{"formula": "NaGaNpO5", "sg": "C2/c", "xc": "r2SCAN+U", "mean atomic volume [Å3/atom]": 14.3}
{"formula": "tetragonal LaMnNiGe2", "sg": "I-4m2", "xc": "r²SCAN", "mean atomic volume [Å3/atom]": 18.4}
{"formula": "tetragonal LaIn2Sn", "sg": "P4/mmm", "xc": "r²SCAN", "mean atomic volume [Å3/atom]": 27.3}
{"formula": "monoclinic Pr4Pd10In21", "sg": "C2/m", "xc": "r²SCAN", "mean atomic volume [Å3/atom]": 21.5, "experimental value": "volume = 20.92 Å³/atom (diffraction)"}
{"formula": "cubic HfZrFe2", "sg": "Fm-3m", "xc": "r²SCAN", "mean atomic volume [Å3/atom]": 15.8}
{"formula": "orthorhombic MnPd2Au3", "sg": "Fddd", "xc": "r²SCAN", "mean atomic volume [Å3/atom]": 16.2}
{"formula": "orthorhombic CaEu2YbAs2O", "sg": "Immm", "xc": "r²SCAN", "mean atomic volume [Å3/atom]": 23.6}
{"formula": "PSeS3", "sg": "P21/c", "xc": "r2SCAN+rVV10", "mean atomic volume [Å3/atom]": 26.0}
{"formula": "Na3USe4", "sg": "Cmmm", "xc": "r2SCAN+rVV10", "mean atomic volume [Å3/atom]": 25.2}
{"formula": "orthorhombic Zr5Pt", "sg": "Cmmm", "xc": "r²SCAN", "mean atomic volume [Å3/atom]": 21.3}
{"formula": "tetragonal Ca2LaZn", "sg": "P4mm", "xc": "r²SCAN", "mean atomic volume [Å3/atom]": 33.8}
{"formula": "hexagonal La3AgSiTe7", "sg": "P6_3", "xc": "r2SCAN+rVV10", "mean atomic volume [Å3/atom]": 31.6}
{"formula": "monoclinic K(HF)(H2PO4)", "sg": "P2_1/c", "xc": "r²SCAN", "mean atomic volume [Å3/atom]": 11.3, "experimental value": "volume = 11.80 Å³/atom (150 K, diffraction)"}
{"formula": "rhombohedral KGdNb6Cl18", "sg": "R3", "xc": "r2SCAN+rVV10", "mean atomic volume [Å3/atom]": 24.2}
{"formula": "NiC2N4H2", "sg": "Pnnm", "xc": "r²SCAN", "mean atomic volume [Å3/atom]": 10.1, "experimental value": "volume = 10.16 Å³/atom (293 K, diffraction)"}
{"formula": "hexagonal Ca3Ag2AuIn3", "sg": "P-62m", "xc": "r²SCAN", "mean atomic volume [Å3/atom]": 24.2}
{"formula": "tetragonal Hf2TiCu2Zn5", "sg": "P4/mbm", "xc": "r²SCAN", "mean atomic volume [Å3/atom]": 15.2}
{"formula": "orthorhombic Nb6Mo5Ga", "sg": "Immm", "xc": "r²SCAN", "mean atomic volume [Å3/atom]": 16.7}
{"formula": "monoclinic C12H20F2GeN2O2", "sg": "C2/c", "xc": "r2SCAN+rVV10", "mean atomic volume [Å3/atom]": 8.2}
{"formula": "tetragonal Y2IrPd3Ga4", "sg": "P-4m2", "xc": "r²SCAN", "mean atomic volume [Å3/atom]": 18.1}
{"formula": "tetragonal BaSrCl2F2", "sg": "P4mm", "xc": "r²SCAN", "mean atomic volume [Å3/atom]": 21.6}
{"formula": "orthorhombic NiIr5", "sg": "Amm2", "xc": "r²SCAN", "mean atomic volume [Å3/atom]": 13.8}
{"formula": "cubic LiScPdSn", "sg": "F-43m", "xc": "r²SCAN", "mean atomic volume [Å3/atom]": 17.1}
{"formula": "La3CuAu2", "sg": "Cmmm", "xc": "r²SCAN", "mean atomic volume [Å3/atom]": 26.1}